## GeSc4Te7 (P-3m1, trigonal), +0.8% equibiaxial strain in (0001)
HSEsol results
calculated smallest direct gap: 1.751 eV

## BiSbSeTe2 (Cm, monoclinic)
PBE+D3(BJ) results
density: 7.184 g/cm³
mean distance to the nearest neighbour: 3.016 Å

## Bi2S3 (bismuth sulfide), two-dimensional crystal, under an in-plane biaxial strain of +1%
PBEsol results
mean electron effective mass: 0.14 electron masses

## cubic perovskite rubidium lead bromide
TPSS results
volume: 42.5 Å³ per atom

## Al8C3Si3 (Cm, monoclinic)
PBEsol results
volume: 14.9 Å³ per atom

## AlB3N4 (Imm2), at 1.5 GPa
PBE+D3(BJ) results
mean electron effective mass: 0.57 electron masses

## PbGe (F-43m)
PBEsol results
density of states within about 0.2 eV of the Fermi level: 0.165 states/eV per atom
mean Fermi velocity: 8.226 10⁵ m/s

## cubic lead zirconate (Pm-3m, cubic)
PBE results
shear modulus (Hill average): 79.45 GPa
Young's modulus (Hill average): 203.8 GPa
elastic constant C11: 293.4 GPa
elastic constant C12: 87.56 GPa
elastic constant C44: 66.77 GPa
measured: C11 212.3 GPa (cubic perovskite, single crystal, paraelectric phase, about 151 K above the antiferroelectric transition, Brillouin light scattering), C44 62.6 GPa (cubic perovskite, single crystal, paraelectric phase, close to the antiferroelectric transition temperature, Brillouin light scattering)

## Fe7CoPdNi5 (P4mm, tetragonal), -1% equibiaxial strain in (001)
PBEsol results
lattice constant a: 2.489 Å
lattice constant c: 24.94 Å
density: 9.132 g/cm³
mean distance to the nearest neighbour: 2.477 Å
shortest distance from Co to its first shell of neighbours: 2.464 Å
longest distance from Co to its first shell of neighbours: 2.489 Å

## Cs3ZnCl5 (I4/mcm, tetragonal), +1.5% uniaxial strain parallel to [100]
PBE results
remark: doubtful
hole mass (harmonic mean over directions): 2.352 m_e

## TiTa3O8 (P2/m, monoclinic)
PET-OMat-S (machine-learned potential) results
shear modulus (Hill average): 101.9 GPa
Young's modulus (Hill average): 264.9 GPa
Poisson's ratio (Hill average): 0.300
longitudinal speed of sound in a polycrystal: 6.483 km/s
transverse speed of sound in a polycrystal: 3.465 km/s
elastic Debye temperature: 507.3 K

## AgCuAl2 (P3m1)
PBEsol results
volume: 15.0 Å³ per atom

## Ta2CrN3 (P-62m), at 9 GPa
LAK results
net magnetic moment: 0.27 μB per atom

## PbSiC2 (P3m1, trigonal), -3% equibiaxial strain in (0001)
PBE results
lattice constant a: 3.304 Å
lattice constant c: 5.759 Å
density: 7.907 g/cm³
mean distance to the nearest neighbour: 1.962 Å
shortest distance from Pb to its first shell of neighbours: 2.169 Å
longest distance from Pb to its first shell of neighbours: 2.317 Å

## CSi3 (Pmma, orthorhombic)
PBEsol results
density of states within about 0.2 eV of the Fermi level: 0.137 states/eV per atom

## AgH4AsO4 (P2/m, monoclinic)
PBE+D3(BJ) results
mean electron effective mass: 0.66 electron masses

## Ti3O (P312), +1% biaxial strain in the (0001) plane
PBEsol results
density of states within about 0.4 eV of the Fermi level: 0.646 states/eV per atom
energy relative to the unstrained cell: 2.702 meV/atom
mean in-plane stress, positive in tension: 3.246 GPa

## GeSb2Se2Te2, sheet
HSE06 results
remark: doubtful: the step to a band edge, which was taken from another method's bands, may not hold here
ionization potential: 4.98 eV

## AlNi (R-3m), on the lattice of AlCu
LDA results
net magnetic moment: 0.00 μB per atom

## LiTaO3 (lithium tantalate) (Cmcm, orthorhombic)
PBE results
volume: 14.5 Å³ per atom
measured: LiTaO3 (R3c): volume 10.57 Å³/atom (293 K, diffraction)

## YCuTi2O6 (Pmn21, orthorhombic)
HSE06 results
calculated band gap: 1.95 eV

## BaEuSi4 (P-3m1, trigonal)
PBE results
elastic constant C13: 33.97 GPa
elastic constant C33: 62.78 GPa
elastic constant C44: 52.31 GPa
largest spin moment on one atom: 6.669 μB

## Sr2AlBiO6 (P4/mmm), on the lattice of Sr2AlTaO6
SCAN results
density of states within about 0.2 eV of the Fermi level: 0.017 states/eV per atom

## ordered InSe0.5S0.5, two-dimensional crystal
PBEsol results
lowest optical phonon at the zone centre (negative if imaginary): 36.04 cm⁻¹

## KTlCr2F6 (Fm-3m, cubic), +2% equibiaxial strain in (001)
PBEsol results
density: 5.249 g/cm³
mean distance to the nearest neighbour: 2.245 Å
shortest distance from K to its first shell of neighbours: 2.937 Å
longest distance from K to its first shell of neighbours: 2.992 Å
strain normal to the (001) plane: -1.622 %

## ordered Ge0.5Si0.5O2 (F-43m, cubic)
B3LYP results
calculated smallest direct gap: 6.258 eV

## WO3 (P4/nmm)
PBEsol results
remark: doubtful: it includes the strain energy of another functional's geometry
formation energy: -2.20 eV per atom
measured: WO3 (P21/c): formation enthalpy -200.9 kcal/mol (298 K)

## TiNbCu3 (I4mm, tetragonal), +1% equibiaxial strain in (001)
PBEsol results
strain normal to the (001) plane: -1.331 %

## PbZnTe2 (R-3m)
PBE results
remark: without LO-TO splitting
highest zone-center phonon frequency: 141 cm⁻¹

## BaPbZrNbO6 (Pmm2, orthorhombic)
PBEsol results
formation energy: -2.75 eV per atom

## BP (boron phosphide) (P-6m2, hexagonal)
rev-vdW-DF2 results
remark: doubtful: the k-points may have missed a band edge, or a crossing of bands
hole mass (harmonic mean over directions): 0.368 m_e

## LaMoN3 (P4mm, tetragonal)
PBE results
lattice constant a: 3.885 Å
lattice constant c: 4.623 Å
density: 6.589 g/cm³
mean distance to the nearest neighbour: 2.014 Å